According to DFT (PBEsol), trigonal Ga₄NAs₃ [No. 156] has a density of states within about 0.2 eV of the Fermi level of 0.084 states/eV per atom.

According to DFT (PBE), tetragonal Mo₄N₃ [No. 139] has a density of states within about 0.2 eV of the Fermi level of 0.871 states/eV per atom.

At the revPBE level, AuVO2 [R-3m] shows a density of states within about 0.2 eV of the Fermi level of 0.447 states/eV per atom, a mean Fermi velocity of 3.075 10⁵ m/s, a spin polarisation near the Fermi level of 87.20 % and a largest spin moment on one atom of 0.998 μB.

At the DFT (PBEsol) level, ZrPd5 [F-43m] shows a density of states within about 0.2 eV of the Fermi level of 0.691 states/eV per atom.

According to DFT (PBE), orthorhombic Ru₃VZr₂Si₃ [No. 38] ((001)-plane biaxial strain: -1%) has a density of states within about 0.2 eV of the Fermi level of 0.621 states/eV per atom, a spin polarisation near the Fermi level of 10.83 % and a largest spin moment on one atom of 0.824 μB.

According to DFT (PBE), orthorhombic AlFe₂B₂ [No. 65] (under biaxial strain of +1.6% in the (001) plane, other dimensions fixed) has a density of states within about 0.2 eV of the Fermi level of 0.392 states/eV per atom, a spin polarisation near the Fermi level of -8.43 %, a largest spin moment on one atom of 1.374 μB and a mean in-plane stress, positive in tension of 7.979 GPa. Measurements on unstrained AlFe2B2 (Cmmm) find an ordered moment of 1.22 μB (for Fe, 5 K, SQUID saturation magnetization per Fe atom).

At the DFT (PBEsol) level, MoCrSi2 [P21] (-1.6% biaxial strain in the (001) plane) shows a density of states within about 0.2 eV of the Fermi level of 0.884 states/eV per atom, an energy relative to the unstrained cell of 9.060 meV/atom and a mean in-plane stress, positive in tension of -6.974 GPa.

According to DFT (r2SCAN), orthorhombic HfMoS₄ [No. 65] has a density of states within about 0.2 eV of the Fermi level of 0.766 states/eV per atom.

According to DFT (PBE), tetragonal SnInCu [No. 107] (under 1 GPa) (remark: doubtful) has a density of states within about 0.2 eV of the Fermi level of 0.481 states/eV per atom and a mean Fermi velocity of 9.773 10⁵ m/s.

At the rev-vdW-DF2 level, rhombohedral RuCaN₂ [No. 160] shows a density of states within about 0.2 eV of the Fermi level of 0.413 states/eV per atom and a mean Fermi velocity of 2.941 10⁵ m/s.

According to DFT-LDA, monoclinic Ni₂PtCoSi₄ [No. 6] has a density of states within about 0.2 eV of the Fermi level of 0.286 states/eV per atom.

According to DFT (PBEsol), BaCuBi [P63/mmc] (at 1 GPa) has a density of states within about 0.2 eV of the Fermi level of 0.158 states/eV per atom.

According to TPSS, rhombohedral ordered Sn₀.₃Si₀.₇ [No. 160] ((0001)-plane biaxial strain: -0.75%) has a density of states within about 0.2 eV of the Fermi level of 0.058 states/eV per atom.

At the DFT (PBEsol) level, orthorhombic AlCo₂IrTi₂ [No. 38] ((100)-plane biaxial strain: +1.5%) shows a density of states within about 0.2 eV of the Fermi level of 0.750 states/eV per atom, an energy relative to the unstrained cell of 3.810 meV/atom and a mean in-plane stress, positive in tension of 3.324 GPa.

According to optB88-vdW, TiSnS2Se2 [P2/m] (-1% biaxial strain in the (100) plane) has a density of states within about 0.2 eV of the Fermi level of 0.273 states/eV per atom, an energy relative to the unstrained cell of 1.822 meV/atom and a mean in-plane stress, positive in tension of -1.252 GPa.

At the DFT (PBE) level, LuAuPF [R3m] shows a density of states within about 0.2 eV of the Fermi level of 0.289 states/eV per atom and a mean Fermi velocity of 3.285 10⁵ m/s.